DFT results

ZrTiMn2Co2 [P-4m2] (2 + 2 superlattice) was studied in WC, where its magnetic moment equals 0.41 μB per atom.
Within r2SCAN meta-GGA, CoTeS [Pmn21] is found to have a magnetic moment of 0.33 μB per atom.
Within HSE06 hybrid DFT, Rb2MnBr2Cl2 [#35] (superlattice with 2/2 periodicity) (remark: not the ground state) is found to have a magnetic moment of 0.71 μB per atom.
NdPt2Si2 [#139] was studied in r2SCAN meta-GGA (remark: doubtful: the cell isn't fully relaxed), where its magnetic moment equals 0.69 μB per atom.
FePtNiCu [#119] was studied in PBEsol+SOC, where its magnetic moment equals 0.97 μB per atom.
Within r2SCAN+rVV10, HfVSe2S2 [#164] (superlattice with 2/2 periodicity) is found to have a magnetic moment of 0.19 μB per atom.
CoNi3Se2S2 [#111] (superlattice with 2/2 periodicity) was studied in rVV10, where its magnetic moment equals 0.18 μB per atom.
Within DFT (PBEsol), Mn2Co4AlGe [#123] (superlattice with 1/1 periodicity) is found to have a magnetic moment of 1.13 μB per atom.
Sr2RuNbO6 [#225] was studied in r2SCAN meta-GGA, where its magnetic moment equals 0.10 μB per atom.
Fe2Pt2NiAuCu2 [#115] (superlattice with 1/1 periodicity) was studied in r2SCAN meta-GGA, where its magnetic moment equals 0.99 μB per atom.
TiFe2Ga [#123] was studied in DFT-LDA, where its magnetic moment equals 0.14 μB per atom.
V2FeRu [Pmmm] (3 + 3 superlattice) was studied in TM, where its magnetic moment equals 0.32 μB per atom.
GdErB3C2 [#47] (superlattice with 2/2 periodicity) was studied in r2SCAN meta-GGA, where its magnetic moment equals 1.45 μB per atom.
A sheet of MnSeTe (two layers, parallel, Se over Mn) was studied in HSE06 hybrid DFT, where its magnetic moment equals 1.05 μB per atom.
Within DFT (PBEsol), Y2MoO2 [I4/mmm] is found to have a magnetic moment of 0.76 μB per atom.
Ca4Co3Ir3Pb2 [#166] (superlattice with 1/1 periodicity) was studied in r2SCAN meta-GGA, where its magnetic moment equals 0.35 μB per atom.
NbCo4Cu [#216] was studied in r2SCAN meta-GGA, where its magnetic moment equals 0.91 μB per atom.
MnFeB [#125] (superlattice with 2/2 periodicity) was studied in r2SCAN meta-GGA, where its magnetic moment equals 1.09 μB per atom.
Within LDA (VWN), MoWFe2Pt4 [#123] (superlattice with 1/1 periodicity) is found to have a magnetic moment of 0.80 μB per atom.
Experiment gives MnFe2Si (Fm-3m) a saturation moment per atom of 0.55 μB (polycrystal, 3 K, vibrating sample magnetometry). Within r2SCAN meta-GGA, MnFe2Si [#123] is found to have a magnetic moment of 1.81 μB per atom.
Within r2SCAN meta-GGA, Tb2CuInC [#123] is found to have a magnetic moment of 2.50 μB per atom.
Within r2SCAN meta-GGA, FeNiZn4Ag2 [#123] is found to have a magnetic moment of 0.30 μB per atom.
Pt2CoNi2Al3 [#160] was studied in HISS, where its magnetic moment equals 0.34 μB per atom.
Within DFT (PBEsol), Sc2Os3Co [#166] is found to have a magnetic moment of 0.06 μB per atom.
Within r2SCAN meta-GGA, CaMnO2 [#59] (superlattice with 2/2 periodicity) is found to have a magnetic moment of 1.25 μB per atom.
Cr4AlGa [#123] (superlattice with 1/1 periodicity) was studied in r2SCAN+SOC (remark: doubtful), where its magnetic moment equals 0.30 μB per atom.
VWO4 [Pmn21] (2 + 2 superlattice) was studied in r2SCAN meta-GGA, where its magnetic moment equals 0.36 μB per atom.
Within DFT (PBEsol), VFe2Si [#216] (remark: doubtful) is found to have a magnetic moment of 0.67 μB per atom.
Within DFT-LDA, PtMn2Ni2 [#83] (superlattice with 1/1 periodicity) is found to have a magnetic moment of 1.67 μB per atom.
TbYCuInC [#25] (superlattice with 2/2 periodicity) was studied in DFT (PBEsol), where its magnetic moment equals 1.22 μB per atom.
In the lab, EuZnGe (P63/mmc) shows a saturation moment per atom of 2.333 μB (hexagonal ZrBeSi-type, single crystal, in a saturating field, 1.8 K, SQUID magnetometry). Within mBEEF, EuZnGe [#194] is found to have a magnetic moment of 2.34 μB per atom.
Within optPBE-vdW, WRh2Co [#40] is found to have a magnetic moment of 0.18 μB per atom.